| Crystal | Space group | System | Theory | Remark | Result | experiment |
|---|---|---|---|---|---|---|
| AlPtLi2 | #216 | - | PET-OMat-S (machine-learned potential) | - | shear modulus (Hill average) 37.13 GPa; Young's modulus (Hill average) 97.04 GPa; elastic constant C11 109.4 GPa; elastic constant C12 70.85 GPa; elastic constant C44 57.49 GPa; Poisson's ratio (Hill average) 0.307 | - |
| Fe3C2 | Cmcm | - | SevenNet-l3i5 (machine-learned potential) | - | shear modulus (Hill average) 88.69 GPa; Young's modulus (Hill average) 240.9 GPa; Poisson's ratio (Hill average) 0.358; longitudinal speed of sound in a polycrystal 7.370 km/s; transverse speed of sound in a polycrystal 3.464 km/s; elastic Debye temperature 566.4 K | - |
| Ga2Y6O | #225 | - | MACE-MPA-0 (machine-learned potential) | - | shear modulus (Hill average) 31.43 GPa; Young's modulus (Hill average) 80.91 GPa; elastic constant C11 99.34 GPa; elastic constant C12 45.36 GPa; elastic constant C44 34.80 GPa; Poisson's ratio (Hill average) 0.287 | - |
| Zn5Cd3S6Se2 | #156 | - | Stillinger-Weber (force field) | - | shear modulus (Hill average) 35.30 GPa; Young's modulus (Hill average) 92.03 GPa; elastic constant C11 128.7 GPa; elastic constant C12 53.44 GPa; elastic constant C13 51.02 GPa; elastic constant C33 133.4 GPa | - |
| AgTa2 | #69 | - | PET-MAD-S 1.6 (machine-learned potential) | doubtful: it relaxed to a cell whose proportions differ from the given one's by over 8% | shear modulus (Hill average) 51.43 GPa; Young's modulus (Hill average) 139.0 GPa; Poisson's ratio (Hill average) 0.351; longitudinal speed of sound in a polycrystal 3.908 km/s; transverse speed of sound in a polycrystal 1.871 km/s; elastic Debye temperature 240.4 K | - |
| NiCaF6 | #148 | - | r2SCAN | - | shear modulus (Hill average) 18.73 GPa; Young's modulus (Hill average) 47.10 GPa; elastic constant C11 54.76 GPa; elastic constant C12 9.57 GPa; elastic constant C13 25.40 GPa | - |
| Mg2SnPbSe4 | #160 | - | PET-OMat-S (machine-learned potential) | - | shear modulus (Hill average) 28.13 GPa; Young's modulus (Hill average) 71.47 GPa; elastic constant C11 82.09 GPa; elastic constant C12 31.01 GPa; elastic constant C13 38.26 GPa; elastic constant C33 89.67 GPa | - |
| In2Ca6O | #225 | - | SevenNet-0 (machine-learned potential) | - | shear modulus (Hill average) 14.75 GPa; Young's modulus (Hill average) 38.30 GPa; elastic constant C11 45.72 GPa; elastic constant C12 24.56 GPa; elastic constant C44 18.44 GPa; Poisson's ratio (Hill average) 0.298 | - |
| Au3V2 | #139 | - | PET-MAD-S 1.6 (machine-learned potential) | - | shear modulus (Hill average) 56.17 GPa; Young's modulus (Hill average) 150.8 GPa; elastic constant C11 259.5 GPa; elastic constant C12 101.6 GPa; elastic constant C13 127.5 GPa; elastic constant C33 202.2 GPa | - |
| AsNiO3 | Pnma | - | PET-OMat-S (machine-learned potential) | not the ground state | shear modulus (Hill average) 41.43 GPa; Young's modulus (Hill average) 109.7 GPa; Poisson's ratio (Hill average) 0.324; longitudinal speed of sound in a polycrystal 5.384 km/s; transverse speed of sound in a polycrystal 2.748 km/s; elastic Debye temperature 412.2 K | - |
| VNb4C4 | #87 | - | MACE-MPA-0 (machine-learned potential) | - | shear modulus (Hill average) 132.8 GPa; Young's modulus (Hill average) 333.4 GPa; elastic constant C11 385.8 GPa; elastic constant C12 124.2 GPa; elastic constant C13 122.1 GPa; elastic constant C33 561.6 GPa | - |
| Ga2ZnBaGe | #5 | - | PET-OMat-S (machine-learned potential) | - | shear modulus (Hill average) 22.97 GPa; Young's modulus (Hill average) 59.07 GPa; highest zone-centre vibration of the computed cell 193.3 cm⁻¹; energy relative to the I-4m2 order 3.655 meV/atom; Poisson's ratio (Hill average) 0.286; longitudinal speed of sound in a polycrystal 3.585 km/s | - |
| GaCo2CuTe4 | #121 | - | MACE-MPA-0 (machine-learned potential) | not the ground state | shear modulus (Hill average) 18.69 GPa; Young's modulus (Hill average) 49.01 GPa; elastic constant C11 59.07 GPa; elastic constant C12 33.78 GPa; elastic constant C13 35.86 GPa; elastic constant C33 60.23 GPa | - |
| NiPd2Co2 | #107 | - | PET-OMat-S (machine-learned potential) | - | shear modulus (Hill average) 74.95 GPa; Young's modulus (Hill average) 197.3 GPa; elastic constant C11 305.6 GPa; elastic constant C12 91.00 GPa; elastic constant C13 146.9 GPa; elastic constant C33 230.8 GPa | - |
| SnCd2S2Te | #164 | - | PET-OMAD-S (machine-learned potential) | - | shear modulus (Hill average) 24.53 GPa; Young's modulus (Hill average) 65.11 GPa; elastic constant C11 96.26 GPa; elastic constant C12 47.94 GPa; elastic constant C13 48.68 GPa; elastic constant C33 83.94 GPa | - |
| Cd4Co3Fe | #123 | - | SevenNet-l3i5 (machine-learned potential) | doubtful: it relaxed to a cell whose proportions differ from the given one's by over 8% | shear modulus (Hill average) 32.15 GPa; Young's modulus (Hill average) 89.02 GPa; elastic constant C11 151.7 GPa; elastic constant C12 102.5 GPa; elastic constant C13 128.2 GPa; elastic constant C33 150.1 GPa | - |
| NaSrGeNbO6 | #216 | - | MACE-MPA-0 (machine-learned potential) | - | shear modulus (Hill average) 107.6 GPa; Young's modulus (Hill average) 267.5 GPa; elastic constant C11 318.2 GPa; elastic constant C12 100.5 GPa; elastic constant C44 106.8 GPa; Poisson's ratio (Hill average) 0.242 | - |
| Gd2CoAl4Si2 | I4/mmm | - | MACE-MPA-0 (machine-learned potential) | - | shear modulus (Hill average) 61.41 GPa; Young's modulus (Hill average) 151.7 GPa; elastic constant C11 170.5 GPa; elastic constant C12 57.71 GPa; elastic constant C13 52.40 GPa; elastic constant C33 193.8 GPa | - |
| bismuth antimonate (BiSbO4) | #65 | - | CHGNet 0.3.0 (machine-learned potential) | - | shear modulus (Hill average) 36.26 GPa; Young's modulus (Hill average) 99.59 GPa; Poisson's ratio (Hill average) 0.373; longitudinal speed of sound in a polycrystal 4.910 km/s; transverse speed of sound in a polycrystal 2.209 km/s; elastic Debye temperature 302.8 K | - |
| Zn4PdPt5 | #123 | - | MACE-MPA-0 (machine-learned potential) | - | shear modulus (Hill average) 65.59 GPa; Young's modulus (Hill average) 175.3 GPa; elastic constant C11 289.1 GPa; elastic constant C12 100.4 GPa; elastic constant C13 151.0 GPa; elastic constant C33 227.4 GPa | - |
| Ti3ZrTe8 | #166 | - | r2SCAN+D3(BJ) | - | shear modulus (Hill average) 14.20 GPa; Young's modulus (Hill average) 36.36 GPa; elastic constant C11 74.36 GPa; elastic constant C12 17.95 GPa; elastic constant C13 11.27 GPa; elastic constant C33 35.96 GPa | - |
| InZnAgPd | #216 | - | PET-OMat-S (machine-learned potential) | - | shear modulus (Hill average) 15.70 GPa; Young's modulus (Hill average) 44.73 GPa; elastic constant C11 103.6 GPa; elastic constant C12 95.97 GPa; elastic constant C44 36.02 GPa; Poisson's ratio (Hill average) 0.424 | - |
| Sn2Ni5 | #123 | at the lattice parameters of Pt5Sn2 | MACE-MPA-0 (machine-learned potential) | - | shear modulus (Hill average) 16.98 GPa; Young's modulus (Hill average) 39.92 GPa; elastic constant C11 40.18 GPa; elastic constant C12 1.15 GPa; elastic constant C13 14.76 GPa; elastic constant C33 49.02 GPa | - |
| magnesium gallium selenide (MgGa2Se4) | #111 | - | PET-OMat-S (machine-learned potential) | - | shear modulus (Hill average) 20.34 GPa; Young's modulus (Hill average) 51.77 GPa; elastic constant C11 58.84 GPa; elastic constant C12 38.74 GPa; elastic constant C13 24.29 GPa; elastic constant C33 52.63 GPa | - |
| PtFe7 | #123 | - | EAM (force field) | - | shear modulus (Hill average) 88.92 GPa; Young's modulus (Hill average) 233.0 GPa; elastic constant C11 354.2 GPa; elastic constant C12 93.70 GPa; elastic constant C13 169.4 GPa; elastic constant C33 267.2 GPa | - |
| SrCaSiO4 | Cmcm | - | PBEsol | - | shear modulus (Hill average) 93.08 GPa; Young's modulus (Hill average) 231.3 GPa; Poisson's ratio (Hill average) 0.242; longitudinal speed of sound in a polycrystal 7.693 km/s; transverse speed of sound in a polycrystal 4.486 km/s | - |
| CoHf4 | #72 | - | MACE-MPA-0 (machine-learned potential) | - | shear modulus (Hill average) 31.78 GPa; Young's modulus (Hill average) 86.48 GPa; Poisson's ratio (Hill average) 0.361; longitudinal speed of sound in a polycrystal 3.354 km/s; transverse speed of sound in a polycrystal 1.566 km/s; elastic Debye temperature 194.0 K | - |
| SnGe3Te4 | #47 | - | PBEsol | - | shear modulus (Hill average) 39.52 GPa; Young's modulus (Hill average) 95.00 GPa; Poisson's ratio (Hill average) 0.202; longitudinal speed of sound in a polycrystal 4.028 km/s; transverse speed of sound in a polycrystal 2.462 km/s; elastic Debye temperature 269.9 K | Ge0.75Sn0.25Te (alloy, R3m): longitudinal speed of sound 3 km/s (resonant ultrasound spectroscopy), transverse speed of sound 1.6 km/s (resonant ultrasound spectroscopy); SnGe3Te4 (alloy, R3m): shear modulus 16.5 GPa (resonant ultrasound spectroscopy at room temperature), Young's modulus 42.9 GPa (resonant ultrasound spectroscopy at room temperature), Poisson's ratio 0.29 (resonant ultrasound spectroscopy at room temperature) |
| NbTaLa2O8 | #5 | - | PBEsol | - | shear modulus (Hill average) 60.12 GPa; Young's modulus (Hill average) 157.2 GPa; Poisson's ratio (Hill average) 0.308; longitudinal speed of sound in a polycrystal 5.596 km/s; transverse speed of sound in a polycrystal 2.950 km/s | - |
| PtLi4O4 | #87 | - | PBEsol | doubtful: the cell is unstable against strain in DFT | shear modulus (Hill average) 18.36 GPa; Young's modulus (Hill average) 48.63 GPa; elastic constant C11 48.22 GPa; elastic constant C12 33.55 GPa; elastic constant C13 63.21 GPa; elastic constant C33 136.0 GPa | - |
| Al2Ga2P3Sb | #160 | - | GFN1-xTB (tight binding) | - | shear modulus (Hill average) 27.81 GPa; Young's modulus (Hill average) 73.53 GPa; elastic constant C11 107.7 GPa; elastic constant C12 57.25 GPa; elastic constant C13 39.13 GPa; elastic constant C33 133.6 GPa | - |
| Pt3Mo | #166 | - | MACE-MPA-0 (machine-learned potential) | - | shear modulus (Hill average) 78.89 GPa; Young's modulus (Hill average) 214.8 GPa; elastic constant C11 370.2 GPa; elastic constant C12 220.9 GPa; elastic constant C13 168.4 GPa; elastic constant C33 471.0 GPa | - |